According to PET-MAD-S 1.6 (machine-learned potential), a Br_At center in AtCa2Sb (R-3m) (1 in 7) has a substitution energy E_sub of -0.86 eV. At the r2SCANh level, a Cu_Ag center in silver aluminium oxide (Pna21) (1 in 8) shows a calculated widest gap in the density of states around E_F of 1.235 eV and a calculated HOMO-LUMO gap of 1.235 eV. As measured, undoped AgAlO2 (Pna21) has a band gap of 2.95 eV (powder). At the HSE06 hybrid DFT level, a N_O center (site 1 of 2) in Ge2O8ScTa (I-4m2) (1 in 32) shows a lattice parameter a of 6.582 angstrom, a unit cell dimension c of 6.203 angstrom, a mean dopant–nearest-neighbour distance of 1.798 angstrom and a lattice volume change on a per-atom basis of 0.526 %. According to vdW-DF2, intermetallic Ti3Ni(001) (Cmcm) (8.2 Å film) has a work function of 4.21 eV. At the DFT (PBEsol) level, hafnium iridium silicide (Hf2IrSi2) (Immm) (remark: without LO-TO splitting) shows a highest optical phonon frequency at Γ of 472 cm-1. According to r2SCAN meta-GGA, Mg4Zn3 (R-3) has a lattice parameter a of 12.32 angstrom and a unit cell dimension c of 5.768 angstrom. At the r2SCAN+rVV10 level, CsFH2Na2 (Immm) shows an effective mass of electrons of 0.51 m_0. According to r2SCAN meta-GGA, Mn substituting for Al in V2AlC MAX phase (P63/mmc) (1 in 8) has a density of states within about 0.4 eV of the Fermi energy of 0.567 states/eV per atom, a spin polarization near the Fermi level of -2.04 %, a net spin magnetic moment per cell of 2.768 μB and a maximum local spin moment of 3.787 μB. According to SOGGA, the (10-10) surface of Sc4Rh2AuCu (R-3m) (6.6 Å film) (remark: doubtful: it includes the strain energy of another functional's geometry) has a γ_surf of 1.71 J/m^2. At the r2SCAN+rVV10 level, a Zr_Nb center (next to 12 Cr, 3 Nb and 1 W) in intermetallic Nb3WCr8 (P3m1) (1 in 9) (remark: doubtful: it includes the strain energy of another functional's geometry) shows a substitution energy E_sub of 0.05 eV. According to DFT (PBEsol), Sc3Cu2 (P4/mmm) has a calculated energy gap of 0.00 eV. At the DFT-LDA level, a Bi_Ca center in calcium magnesium scandium oxide (CaMgSc4O8) (R3m) (1 in 4) (remark: doubtful: it includes the strain energy of another functional's geometry) shows a substitution energy E_sub of 7.38 eV. According to r2SCAN meta-GGA, calcium nickel silicide (Ca2NiSi3) (P-62m) has a lattice parameter a of 10.40 angstrom, a unit cell dimension c of 3.760 angstrom, a crystallographic density D_x of 3.152 g/cc, an average distance from each atom to its closest neighbor of 2.587 angstrom and a mean interatomic distance between calcium and its 9 nearest neighbouring atoms of 3.184 angstrom. According to DFT (PBEsol), intermetallic TiCoAl2 (R-3m) (remark: without LO-TO splitting) has a highest optical phonon frequency at Γ of 333 cm-1. According to PET-MAD-S 1.6 (machine-learned potential), a Hf_Ti center (14-fold site) in intermetallic Ti3Ru (P4/mmm) (1 in 24) has a substitution energy E_sub of 0.18 eV. According to DFT (PBEsol), AlBa3Ga2Ir3Sr3 (Cm) has a mean interatomic distance between gallium and its 3 nearest neighbouring atoms of 2.511 angstrom and a mean interatomic distance between aluminum and its 3 nearest neighbouring atoms of 2.477 angstrom.